First-principles data

Crystal	Symmetry	Case	Functional	Result	expt.
Cd3ZnTe4	P-43m	-	DFT-HSE06	calculated lowest direct bandgap 1.71 eV	-
Zr3N2Se2	P63/mmc	-	DFT-r2SCAN	average volume per atom 17.3 A^3/atom	-
TaW2Co2NiB3	P21/c	(100) surface, no spin	DFT-r2SCAN	γ_surf 3.30 J/m^2	-
Tl2Mg12Cd4InAlSe18	Pm	neutral vacant cadmium site (VCd), cadmium chemical potential at its upper limit	DFT-r2SCAN	formation energy E_f 0.64 eV	-
Mg2Cd3SiO4(PO4)2	I41/acd	interstitial hydrogen atom (H_i)	the study of a defect in DD-RSH-CAM (with r2SCAN+rVV10's lattice and size correction)	depth of the hydrogen interstitial donor level below the conduction band edge, from DD-RSH-CAM 1.21 eV; defect acceptor ionization energy EA − EV from DD-RSH-CAM 5.13 eV; DD-RSH-CAM energy separation between the deepest defect level and the nearer of the VBM and CBM 1.21 eV; H⁺ interstitial formation energy for EF at the top of the valence band (DD-RSH-CAM, chemical potential set by H2 gas) -3.36 eV	-
CaAs2O6(11-1)	C2/c	-	DFT-r2SCAN	γ_surf 0.62 J/m^2	-
Co16SbO3(TeO3)7F16	Pm	-	r2SCAN+U	average volume per atom 12.5 A^3/atom	-
LiSbO3	Pnna	-	r2SCAN+rVV10	G 72 GPa; Young modulus 180 GPa	-
Gd2Si2O7	Pnma	-	DFT-r2SCAN	average volume per atom 13.2 A^3/atom	Gd2Si2O7 (P-1): volume 12.29 Å³/atom (diffraction)
RbCu2VSe2S2	Ama2	-	DFT-HSE06	calculated lowest direct bandgap 1.98 eV	-
BaAu3Ga4(100)	P4/mmm	-	DFT-r2SCAN	γ_surf 0.76 J/m^2	-
Ni2FeSbO6	R3	-	DFT-HSE06	average volume per atom 10.4 A^3/atom	-